DFT results

crystal, symmetry, system, expt., method, remark, result
ZnGeN2, R3m, -, ZnGeN2 (Pna21): volume 11.40 Å³/atom (diffraction), DFT-r2SCAN, -, V/N 11.6 A^3/atom
ordered Sb₂S₀.₅Te₂.₅, -, "V_Sb[0] (site 3 of 4) in a sheet, 20-atom supercell", -, TASK, "doubtful: the moment doesn't fit the electron count, so bands are partly filled on this k-mesh", theoretical largest energy gap near the Fermi level 1.019 eV; theoretical energy separation between the highest filled and lowest empty states 0.000 eV